[DFT-LDA] Se (P3121): calculated minimum direct energy gap = 0.265 eV [expt.: smallest direct gap = 1.95 eV (at an unstated temperature)]
[GW (G0W0 from PBE)] Na2Te (Fm-3m): calculated minimum direct energy gap = 3.359 eV
[DFT (PBEsol)] CrMoN2 (Pmm2), (001)-plane biaxial strain: -1%: electronic DOS in a window of about ±0.2 eV centered on the Fermi energy = 0.627 states/eV per atom, Fermi velocity averaged over the Fermi surface = 3.480 10⁵ m/s
[DFT (r2SCAN)] HfZrTi2Se8 (C222), -2.25% biaxial strain in the (010) plane, other dimensions held: average distance from each atom to its closest neighbor = 2.544 angstrom, min. Ti–1NN distance = 2.535 angstrom, largest Ti–ligand distance in the first coordination shell = 2.551 angstrom
[DFT (PBEsol)] FePt3 (P4/mmm), ε_[001] = +0.8%, uniaxial: magnetic moment per atom = 0.0 μB/atom [expt.: unstrained Fe0.25Pt0.75 (alloy, Fm-3m): saturation moment per atom = 0.94 μB (4.2 K, magnetization)]
[DFT (PBEsol)] ordered BeZnS0.5Te1.5 (Cm), (001)-plane biaxial strain: +2%: atomic volume = 23 Å3/atom
[PBEsol+D3(BJ)] gamma-P3N5 (Imm2), +2.4% biaxial strain in the (001) plane, other dimensions held (remark: doubtful): directionally averaged hole effective mass (harmonic mean) = 1.111 m_e
[DFT (PBEsol)] WOS (Cmmm), +2% uniaxial strain along [100]: atomic volume = 14 Å3/atom